DFT results

GW (G0W0@r2SCAN) gives Ga2Se5 (C2/m) (start: r²SCAN) a calculated energy gap of 1.99 eV.
HSE06 hybrid DFT gives CuSrF4 (I4/mcm) a calculated energy gap of 5.56 eV.
r2SCANh predicts that α-NbO2 has a calculated energy gap of 1.38 eV. In experiments on it, the band gap is 0.88 eV.
HSE06 hybrid DFT gives Ga4GeSb2Se (I-4) a calculated energy gap of 0.82 eV.
r2SCAN meta-GGA gives Y6Ga2Al (Pnma) a calculated energy gap of 0.00 eV.
r2SCAN meta-GGA gives AlMn5 (Cmmm) a calculated energy gap of 0.00 eV.
HSE06 hybrid DFT gives LuBi3O6 (R-3) a calculated energy gap of 3.45 eV.
HSE06 hybrid DFT gives Li2Sn2S3 (C2/m) a calculated energy gap of 1.57 eV.
HSE06 hybrid DFT gives HAsO3 (P21/c) a calculated energy gap of 5.99 eV.
HSE06 hybrid DFT gives SiSeS (P21/c) a calculated energy gap of 3.70 eV.
vdW-DF3-opt2 gives SnTe2 (P-3m1) a calculated energy gap of 0.00 eV.
HSE06+D3 gives InCuTeS (I212121) a calculated energy gap of 1.01 eV.
HSE06 hybrid DFT predicts that BiScS3 (R3c) has a calculated energy gap of 2.43 eV.
PBE0 gives B2 TlCl a calculated energy gap of 3.58 eV. Experiment gives it a band gap of 3.22 eV (indirect).
G0W0 with spin-orbit coupling gives LuOBr (P4/nmm) a calculated energy gap of 6.37 eV.
HSE06+D3 predicts that HfS3 (P21/m) has a calculated energy gap of 1.88 eV. Experimentally, it has a band gap of 1.95 eV.
HSE06 hybrid DFT predicts that RbCuTe3 (P-1) has a calculated energy gap of 0.97 eV.
r2SCAN meta-GGA predicts that PbPdY (P-62m) has a calculated energy gap of 0.00 eV.
HSE06 hybrid DFT predicts that Ga2Ge2Se5 (Pna21) has a calculated energy gap of 2.29 eV.
DD-r2SCANH with spin-orbit coupling predicts that Pd2La2O5 (P42/m) has a calculated energy gap of 2.86 eV.
HSE06 hybrid DFT gives ScRbF4 (Cmcm) a calculated energy gap of 8.55 eV.
r2SCAN meta-GGA predicts that ZnCdSi2P4 (I-4) has a calculated energy gap of 1.72 eV.
r2SCAN meta-GGA predicts that Al6NbZr (P4/mmm) has a calculated energy gap of 0.00 eV.
HSE06 hybrid DFT predicts that Cu3LaSe3 (P-31m) has a calculated energy gap of 1.99 eV.